Computed values

According to r2SCAN, Ta7In (#65) has a lattice constant a of 6.629 Å, a lattice constant b of 13.12 Å, a lattice constant c of 3.397 Å, a density of 15.52 g/cm³, a mean distance to the nearest neighbour of 2.851 Å and a shortest distance from In to its first shell of neighbours of 2.995 Å.
At the PBEsol level, CoNi3Si8 (#65) ((010) in-plane biaxial strain of +1.5%) shows a volume of 13.0 Å³/atom.
At the BLYP level, B4BiAsSb2 (#38) shows a calculated smallest direct gap of 0.566 eV.
According to r2SCAN+rVV10, Pt3Rh3Al2 (#47) (in the unit cell of Pt3Cu3Al2) has a density of states within about 0.2 eV of the Fermi level of 0.726 states/eV per atom.
According to WC, TiFe2Zn (#123) (remark: doubtful) has a calculated band gap of 0.00 eV.
According to HSE06, NaClF6 (#148) has an onset of strong absorption (10 per μm) of 4.247 eV, a reflectance at 589 nm of 8.039 %, a refractive index at 589 nm of 1.792 and an extinction coefficient at 589 nm of 0.000.
At the PBEsol level, CoTa2Ge2 (#12) shows a density of states within about 0.2 eV of the Fermi level of 0.612 states/eV per atom.
At the PET-OMat-S (machine-learned potential) level, NpCuTe2 (#14) (remark: doubtful: it relaxed to a cell whose proportions differ from the given one's by over 8%) shows a lowest optical phonon at the zone centre (negative if imaginary) of 35.79 cm⁻¹.
According to HSE06, Ho2CN2O2 (#164) (P = 20 GPa) (remark: doubtful: the cells may be in different spin or electronic states, so their differences needn't come from the stated change) has a calculated band gap of 5.01 eV.
According to r2SCAN, CdHg2Se3 (#22) has a formation energy of -0.08 eV/atom.
At the vdW-DF-C09 level, GeSbF5 (#1) (remark: doubtful) shows a mean electron effective mass of 1.31 m_e.
At the mBEEF level, HfInS2 (#166) shows a formation energy of -1.22 eV/atom.
At the rVV10 level, C2N4O4Se3 (#15) (in the unit cell of C2N4O4S3) shows a hole mass (harmonic mean over directions) of 1.712 m_e.
At the LDA level, Mg8Pt4Pd2LiZn (P2/m) (remark: doubtful: it includes the strain energy of another functional's geometry) shows a formation energy of -0.70 eV/atom.
According to PBEsol, Sc2VPO8 (#119) has a hole mass (harmonic mean over directions) of 4.970 m_e.
According to HSE06, ordered Cd0.25Zn0.75Te (#121) has a calculated smallest direct gap of 1.928 eV.
At the rVV10 level, C3H5N3O8 (#36) (P = 2 GPa) shows a volume of 9.2 Å³/atom. Experiment gives C3H5N3O8 (Cmc21) at ambient pressure a volume of 10.48 Å³/atom (293 K, diffraction).
According to PBEsol, Ca4Mn4P4CN3 (#107) has a transverse speed of sound in a polycrystal of 4.056 km/s and an elastic Debye temperature of 562.7 K.
According to r2SCAN+SOC, TaW3Cu2 (Cmmm) has a density of states within about 0.2 eV of the Fermi level of 0.665 states/eV per atom.
At the r2SCAN level, YTaO4 (#115) (P = 2.5 GPa) shows a volume of 11.3 Å³/atom. In experiments on YTaO4 (P2/c) at ambient pressure, the volume is 12.22 Å³/atom (diffraction).
According to PBEsol, AcCd2BiO6 (#146) ((0001) in-plane biaxial strain of -1.2%) (remark: doubtful) has a hole mass (harmonic mean over directions) of 2.571 m_e.
At the rev-vdW-DF2 level, alpha-As2Te3 (C2/m) (+1% uniaxial strain along [001]) (remark: doubtful: the gap is so narrow that the bands may be inverted) shows a hole mass (harmonic mean over directions) of 0.136 m_e. Measurements on unstrained As2Te3 (C2/m) find a hole mass of 0.5 m_e.
At the RS-DDH level, C4H3Cl2NS (#14) shows a calculated smallest direct gap of 5.829 eV.
According to SevenNet-l3i5 (machine-learned potential), Tb2O2Se (#139) has a formation energy of -3.08 eV/atom.
According to PET-OMat-S (machine-learned potential), WTi2Ge3 (Amm2) has a formation energy of -0.20 eV/atom.
At the LDA level, SrMgAg2Ga2 (#164) (remark: doubtful: it includes the strain energy of another functional's geometry) shows a formation energy of -0.34 eV/atom.
According to PBEsol, Ba2Pd3P3 (Immm) has a density of states within about 0.4 eV of the Fermi level of 0.383 states/eV per atom.
At the PET-MAD-S 1.6 (machine-learned potential) level, ordered GaP0.4As0.6 (#119) shows a formation energy of -0.47 eV/atom.
At the mBEEF level, K2NiF4-type Ca2GeO4 (+1% [110] uniaxial strain) shows an energy relative to the unstrained cell of 0.616 meV/atom and a uniaxial stress, positive in tension of 2.568 GPa.
According to r2SCAN, Sc4In2GaN7 (I4mm) has a formation energy of -1.23 eV/atom.
At the SOGGA11-X level, RbAuS2O8 (#2) shows a calculated smallest direct gap of 6.000 eV.
At the SevenNet-l3i5 (machine-learned potential) level, In2GeO (#122) (remark: without LO-TO splitting) shows a highest zone-center phonon frequency of 246 cm-1.